Simulation summary

Calculations on CdHgSeTe in R3m (at 1 GPa) with RPBE yield a volume per atom of 34 Å³/atom.
With PBEsol, we obtain for PbSi5N8 in R-3m (+1.5% biaxial strain in the (0001) plane) (remark: doubtful) a low-frequency dielectric constant of 17.
Calculations on In2CTe in R3m (-2% biaxial strain in the (0001) plane) with PBEsol yield a volume per atom of 23 Å³/atom.
With optB86b-vdW, we obtain for Co3Fe in Pmm2 (-3% biaxial strain in the (010) plane, other dimensions held) a density of states within about 0.2 eV of the Fermi energy of 1.232 states/eV per atom, an avg. Fermi velocity vF of 2.140 10⁵ m/s, a spin polarization ratio near the Fermi energy of -35.52 % and a maximum spin magnetic moment on a single atom of 2.230 Bohr magnetons.
Calculations on CuPtZr2 in P4/mmm with revPBE (remark: doubtful: it includes the strain energy of another functional's geometry) yield a ΔHf of -0.5 eV/atom.
With PBEsol, we obtain for Hf2GeSiO8 in I-4 (-0.8% biaxial strain in the (001) plane) a mean biaxial stress (tension positive) of -4.153 GPa.
Calculations on HfZrH4 in C2/m with PBE yield a volume per atom of 9 Å³/atom.
With PBE+D3, we obtain for AsPF10 in P-1 a volume per atom of 14 Å³/atom.
With PET-OMat-S (machine-learned potential), we obtain for TiSiC2 in R3m (+2% uniaxial strain along [0001]) (remark: without LO-TO splitting) a highest-frequency Γ mode without LO–TO splitting of 712 cm^-1.
With PBEsol, we obtain for pyrite-type zinc diselenide a bulk modulus B0 of 68 GPa.
Calculations on WMoO6 in Imma (+1.8% shear strain between [010] and [001]) with r²SCAN yield a calculated Eg (direct) of 0.481 eV.
With HSE06@PBE, we obtain for a two-dimensional structure of CaH4ZnO4 a conduction band minimum below the vacuum level of 1.3 eV.
Calculations on Bi2OTeCl2 in P-4m2 with PBEsol (remark: without LO-TO splitting) yield a highest-frequency Γ mode without LO–TO splitting of 205 cm^-1.
With PBE, we obtain for zirconium orthosilicate in F-43m a volume per atom of 24 Å³/atom. Measurements on ZrSiO4 (I41/amd) find a volume of 10.97 Å³/atom (diffraction).
With PBE, we obtain for WZrN2 in P-6 (-1.5% biaxial strain in the (10-10) plane) a volume per atom of 12 Å³/atom.
Calculations on Ca4Fe9O17 in C2 with r²SCAN yield a maximum spin magnetic moment on a single atom of 4.080 Bohr magnetons.
With GLLB-SC, we obtain for silicon dioxide in P6_422 (+2.4% uniaxial strain along [1-100]) a calculated Eg (direct) of 9.714 eV. When unstrained SiO2 (P42/mnm) is measured, the optical gap is 8.75 eV (single crystal, 290 K, optical absorption threshold).
With AM05, we obtain for Nb8C3N5 in Amm2 a calculated bandgap of 0.0 eV.
Calculations on δ-hafnium mononitride with optB88-vdW yield a volume per atom of 12 Å³/atom. In the lab, HfN (Fm-3m) shows a volume of 11.53 Å³/atom (diffraction).
Calculations on α-pentatantalum trisilicide in I4/mcm (+0.8% biaxial strain in the (001) plane) with r²SCAN yield a volume per atom of 16 Å³/atom. In the lab, unstrained Ta5Si3 (I4/mcm) shows a volume of 15.44 Å³/atom (diffraction).
Calculations on ThOs2Si2 in I4/mmm with PBEsol yield a volume per atom of 17 Å³/atom.
Calculations on Mo4Ta2CN5 in P3m1 with LDA yield a density of states within about 0.4 eV of the Fermi energy of 0.384 states/eV per atom.
With LDA, we obtain for matlockite (PbFCl) in P4/nmm (-3% biaxial strain in the (001) plane) an electron effective mass of 0.46 mₑ.
With GW (G0W0@PBE), we obtain for cubic BaF2 in Fm-3m a calculated bandgap of 9.4 eV. Experiment gives it a band gap of 10.5 eV.
With GFN1-xTB (tight binding), we obtain for 3R-molybdenum diselenide (-2% biaxial strain in the (0001) plane) (remark: doubtful: it relaxed to a cell whose proportions differ from the given one's by over 8%) a softest optical mode frequency at q = 0 (negative if unstable) of 135.1 cm^-1.
Calculations on Cs4P2S5 in Cm with PBEsol yield a calculated Eg (direct) of 2.184 eV.
Calculations on CaCO3 in Pnma with r²SCAN+D3(BJ) yield a calculated bandgap of 5.4 eV.
With PBE, we obtain for YF3 in Pnma an electron effective mass of 1.18 mₑ.
With PBE, we obtain for GaScO3 in R32 a softest optical mode frequency at q = 0 (negative if unstable) of 158.8 cm^-1, a mean clamped-ion dielectric constant of 4.662, a long-wavelength index of refraction (isotropic average) of 2.159 and a birefringence Δn (ne − no) of -0.075.
With PBEsol, we obtain for GeSi2 in C2/m (remark: doubtful) an electron effective mass of 0.28 mₑ.
Calculations on Sn2GeSi3N8 in Pm (+2.25% shear strain between [010] and [100]) with HSE06@PBE yield a calculated Eg (direct) of 3.224 eV.
With MS2, we obtain for MgIr2Ge in Fm-3m a density of states within about 0.2 eV of the Fermi energy of 0.314 states/eV per atom and an avg. Fermi velocity vF of 3.203 10⁵ m/s.